1. cubic perovskite barium zirconate: GW (G₀W₀@PBEsol) calculated direct gap Eg,dir 4.940 eV; vs observed: smallest direct gap = 4.86 eV (cubic perovskite, UV-visible transmittance)
2. C15 V2Zr (space group Fd-3m): GGA-PBEsol N(EF) 2.046 states/eV per atom
3. HfZrSi2 (space group P21/c): GGA-PBEsol E_f -1.0 eV atom⁻¹
4. BiLi4Ag2Sb (space group P4/nmm), +1% strain along the [100] axis, no transverse cell relaxation: GGA-PBEsol density of states N(E) averaged over approximately EF ± 0.4 eV 0.178 states/eV per atom, strain-induced change in total energy 0.407 meV/atom, uniaxial stress σ (positive in tension) 0.926 GPa
5. ZnSnO2 (space group P4/nmm): PBE+D3(BJ) volume 15 A^3/atom
6. TeMoSe6 (space group Pmm2): r²SCAN (remark: doubtful: it includes the strain energy of another functional's geometry) E_f 0.2 eV atom⁻¹
7. ordered Si0.5Ge0.5 (space group P21/m): GGA-PBEsol volume 21 A^3/atom
8. α-Ga2O3 (space group R-3c), +2.4% uniaxial strain along [11-20], other dimensions held: GFN1-xTB (tight binding) strain-induced change in total energy 3.866 meV/atom, uniaxial stress σ (positive in tension) 4.708 GPa
9. ordered BaCuP0.5Sb0.5 (space group P-6m2), biaxially strained by +1% in the (0001) plane: PET-OMAD-S (machine-learned potential) strain-induced change in total energy 1.520 meV/atom, mean biaxial stress (tension positive) 0.940 GPa
10. ordered Hf0.5Zr0.5O2 (space group P21/m): SevenNet-l3i5 (machine-learned potential) volume 12 A^3/atom
11. hexagonal tungsten mononitride (space group P-6m2), (11-20) biaxial strain, ε∥ = -1.5%, ε⊥ = 0: GGA-PBEsol softest optical mode frequency at q = 0 (negative if unstable) 513.1 cm^-1
12. open-framework silicon (Si24) (space group Cmcm), biaxially strained by -2.25% in the (001) plane: LDA strain-induced change in total energy 13.82 meV/atom, mean biaxial stress (tension positive) -4.787 GPa